First-principles data

| formula | symmetry | case | theory | remark | result | experimental value |
|---|---|---|---|---|---|---|
| SrPt3Ga2 | P6/mmm | - | rev-vdW-DF2 | - | formation energy from the elements -0.83 eV atom⁻¹ | - |
| Al3B2P3As2 | R3m | +1.5% biaxial strain in the (0001) plane | r2SCAN | - | average volume per atom 18.2 Å3/atom | - |
| LaCaAuAg | F-43m | - | HSE06 | - | lowest zone-centre optic mode frequency (negative when imaginary) 46.82 1/cm | - |
| ordered TaW0.5Mo0.5 | P4/mmm | - | PET-OMAD-S (machine-learned potential) | without LO-TO splitting | top zone-centre optical mode 228 1/cm | - |
| Ga3NAs2 | P3m1 | -1.2% biaxial strain in the (10-10) plane | PBEsol | - | average DOS within approximately ±0.2 eV of the Fermi level 0.092 states/eV per atom; strain energy 2.505 meV per atom; mean in-plane stress σ∥ (positive = tensile) -1.750 GPa | - |
| Ga2Al3P4As | Imm2 | +2.4% biaxial strain in the (010) plane, other dimensions held | HSE06 | - | calculated smallest valence-to-conduction band gap at the same k-point 2.218 eV | - |
| NiAs-type PtSn | P63/mmc | +1.6% biaxial strain in the (11-20) plane | WC | without LO-TO splitting | top zone-centre optical mode 168 1/cm | - |
| GeSb4STe6 | P-3m1 | - | LDA | - | formation energy from the elements -0.15 eV atom⁻¹ | - |
| CdTiSeO6 | P312 | on the lattice of CdTiTeO6 | evGW0@PBEsol | - | calculated smallest valence-to-conduction band gap at the same k-point 3.514 eV | - |
| MgCd3Se3Te | P3m1 | - | PBEsol | - | formation energy from the elements -0.67 eV atom⁻¹ | - |
| ordered YGa0.5Al0.5 | Fm-3m | - | MACE-MPA-0 (machine-learned potential) | - | longitudinal wave speed cL in a polycrystal 4.717 km/s; speed of sound (shear waves, polycrystal) 2.584 km/s; elastic-constant Debye temperature TD 299.2 K | - |
| CdMg3S3Se | Pmm2 | - | r2SCAN | - | lowest zone-centre optic mode frequency (negative when imaginary) 57.86 1/cm; average high-frequency dielectric constant 4.256; polarization-averaged long-wavelength refractive index 2.063 | - |
| KBiSe2 | R3m | - | LDA | - | calculated energy gap 0.92 eV | KBiSe2 (R-3m): band gap = 1.09 eV (powder, diffuse reflectance) |
| Ga2SiGeTe2 | Cm | - | HSE06 | - | calculated energy gap 1.04 eV | - |
| In3BN2P2 | P-4m2 | - | PBEsol | - | formation energy from the elements 0.05 eV atom⁻¹ | - |
| Hf2FeRh | P4/mmm | - | MGGAC | - | average DOS within approximately ±0.2 eV of the Fermi level 0.525 states/eV per atom; Fermi-surface average of vF 4.655 10⁵ m/s; spin polarization near EF 41.26 %; largest on-site spin moment 1.432 μB | - |
| SbO2At | Cmcm | -2% biaxial strain in the (001) plane | HSE06+D3(BJ) | - | average DOS within approximately ±0.2 eV of the Fermi level 0.136 states/eV per atom; strain energy 11.44 meV per atom; mean in-plane stress σ∥ (positive = tensile) -4.849 GPa | - |
| B2Al4AsSb5 | P3m1 | +4.5% shear strain between [0001] and [1-100] | PET-OMAD-S (machine-learned potential) | without LO-TO splitting | top zone-centre optical mode 543 1/cm | - |
| Sc6Al2CN | Fm-3m | +1.2% uniaxial strain along [111] | HSE06 | - | calculated energy gap 0.00 eV | - |
| CsAlC2O6 | R-3 | - | r2SCAN | - | average electron effective mass 0.74 m0 | - |
| BaPt3Ge2 | P6/mmm | - | PET-OMat-S (machine-learned potential) | doubtful: it relaxed to a cell whose proportions differ from the given one's by over 8% | formation energy from the elements -0.65 eV atom⁻¹ | - |
| Ir2Mg3 | P-3m1 | - | PBEsol | - | calculated energy gap 0.00 eV | - |
| FrCsPb2F6 | Fm-3m | -1.6% biaxial strain in the (111) plane | r2SCAN | - | lowest zone-centre optic mode frequency (negative when imaginary) -79.57 1/cm | - |
| Tl2TiBr6 | C2/m | on the lattice of Tl2ZrBr6 | HSE06 | - | calculated smallest valence-to-conduction band gap at the same k-point 2.653 eV | - |